Simulation summary

[MS0] FrRb2Ag3Bi2 (R-3m): enthalpy of formation = -0.30 eV atom⁻¹
[DFT (LDA)] Co2Si (P-62m) (remark: doubtful: it includes the strain energy of another functional's geometry): enthalpy of formation = -0.42 eV atom⁻¹; vs measured: Co2Si (Pnma): formation enthalpy -27.6 kcal/mol (298 K, listed as formation energy)
[DFT (r2SCAN)] Cd5SSe3Te (R3m): enthalpy of formation = -0.72 eV atom⁻¹
[TM] SrCl2 (Pnma): enthalpy of formation = -2.64 eV atom⁻¹; vs measured: SrCl2 (Fm-3m): formation enthalpy -828.4 kJ/mol (298 K)
[DFT (LDA)] ZrMo2S8 (P-3m1): enthalpy of formation = -0.57 eV atom⁻¹
[DFT (r2SCAN)] HfTiZn (P4/nmm): enthalpy of formation = -0.19 eV atom⁻¹
[BLYP] half-Heusler ZrRhSb: enthalpy of formation = -0.95 eV atom⁻¹
[MS-B86bl] NbSi5C6 (P3m1): enthalpy of formation = -0.11 eV atom⁻¹
[DFT-PBEsol] WTi5 (R32): enthalpy of formation = 0.08 eV atom⁻¹
[PET-OMat-S (machine-learned potential)] Ga2AsPSe6Te2 (P1): enthalpy of formation = -0.19 eV atom⁻¹
[DFT (LDA)] Sr2GeSe4 (P2_1/m) (remark: doubtful: it includes the strain energy of another functional's geometry): enthalpy of formation = -1.27 eV atom⁻¹
[DFT-PBEsol] AgMg2GaO4 (I-42m): enthalpy of formation = -1.92 eV atom⁻¹
[WC] LiRhSSe (R3m): enthalpy of formation = -0.74 eV atom⁻¹
[RPA@r²SCAN] NbNiCuAl (F-43m): enthalpy of formation = -0.28 eV atom⁻¹
[DFT-PBEsol] W7Cu (C2/m): enthalpy of formation = 0.18 eV atom⁻¹
[PET-MAD-S 1.6 (machine-learned potential)] AlB2PAs2 (Imm2): enthalpy of formation = -0.21 eV atom⁻¹
[MS-B86bl] tetragonal PbWO4, relaxed from I41/a: enthalpy of formation = -1.72 eV atom⁻¹; vs measured: formation enthalpy -268.1 kcal/mol (stolzite)
[revTPSS] MoAsP (C2/m) (remark: doubtful: it includes the strain energy of another functional's geometry): enthalpy of formation = -0.38 eV atom⁻¹
[hybrid DFT (HSE06)] Zn3SeC3 (P-6m2): enthalpy of formation = 0.72 eV atom⁻¹
[hybrid DFT (HSE06)] ScInW2O8 (P-3m1): enthalpy of formation = -2.33 eV atom⁻¹
[DFT (LDA)] antifluorite Li2S: enthalpy of formation = -1.46 eV atom⁻¹; vs measured: formation enthalpy -441.4 kJ/mol, or -1.525 eV/atom (298 K)
[r²SCAN+D3(BJ)-ATM] Ag2TeI4 (I4/m): enthalpy of formation = -0.39 eV atom⁻¹
[DFT-PBEsol] BaCaZn2Pb2 (P-3m1): enthalpy of formation = -0.42 eV atom⁻¹
[optB88-vdW] Rh2AuAl (P4/mmm) (remark: doubtful: it includes the strain energy of another functional's geometry): enthalpy of formation = -0.36 eV atom⁻¹
[mBEEF] Fe8In (I4/mmm) (remark: doubtful: it includes the strain energy of another functional's geometry): enthalpy of formation = 0.04 eV atom⁻¹
[DFT-PBEsol] ordered In0.625Ga0.375P (R3m): enthalpy of formation = -0.25 eV atom⁻¹
[MS1] Hf2SnZrSe8 (P3m1) (remark: doubtful: it includes the strain energy of another functional's geometry): enthalpy of formation = -1.11 eV atom⁻¹
[rev-vdW-DF2] Hf5ZrGa2N2 (Amm2) (remark: doubtful: it includes the strain energy of another functional's geometry): enthalpy of formation = -1.12 eV atom⁻¹
[RPA@r²SCAN] AlTe (Fm-3m): enthalpy of formation = -0.31 eV atom⁻¹
[DFT-PBEsol] CoAl2 (P-62m): enthalpy of formation = -0.41 eV atom⁻¹
[SevenNet-0+D3(BJ) (machine-learned potential)] RbSrCO3F (P-6m2): enthalpy of formation = -2.52 eV atom⁻¹
[hybrid DFT (HSE06)] Gd2Co2Si3Ge3 (C2): enthalpy of formation = -0.48 eV atom⁻¹